Computed values

According to r²SCAN, Na2InSbS4 in C2 has an atomic volume of 22.5 A^3/atom. At the r²SCAN level, cesium technetium arsenide (CsTc2As2) in I4/mmm shows an atomic volume of 24.0 A^3/atom. According to r2SCAN+rVV10, LiHoF4 (lithium holmium fluoride) in Cmmm has an atomic volume of 12.9 A^3/atom. At the r²SCAN level, calcium rhodium silicide (Ca2Rh3Si) in P63/mmc shows an atomic volume of 17.1 A^3/atom. According to r²SCAN, Mn3Fe2Se6 in C2 has an atomic volume of 24.8 A^3/atom. At the r²SCAN level, Ti6InPb in Fm-3m (no spin) shows an atomic volume of 18.2 A^3/atom. According to GGA-PBE, Ta3BN in Pnma has an atomic volume of 12.7 A^3/atom. According to r²SCAN, scandium zirconium antimonide (ScZrSb) in I4/mmm has an atomic volume of 23.1 A^3/atom. According to HSE, strontium platinum oxide (SrPtO3) in P63/mmc has an atomic volume of 14.1 A^3/atom. According to r²SCAN, Y4RhGa12 intermetallic in Im-3m has an atomic volume of 18.4 A^3/atom. At the GGA-PBE level, Ni3Sn-type cerium trialuminide shows an atomic volume of 20.7 A^3/atom. According to GGA-PBE, antifluorite rubidium telluride has an atomic volume of 53.0 A^3/atom. As measured, Cs2HgSe2 (Pbam) has a volume of 39.83 Å³/atom (100 K, diffraction). At the GGA-PBE level, cesium mercury selenide (Cs2HgSe2) in Pbam shows an atomic volume of 43.7 A^3/atom. At the r²SCAN level, Mn2NiZn intermetallic in Fm-3m shows an atomic volume of 13.2 A^3/atom. According to r²SCAN, strontium iron ruthenium oxide (Sr2FeRuO6) in P4/mmm has an atomic volume of 11.9 A^3/atom. At the r²SCAN level, thulium iron oxide (TmFe2O4) in R-3m shows an atomic volume of 12.0 A^3/atom.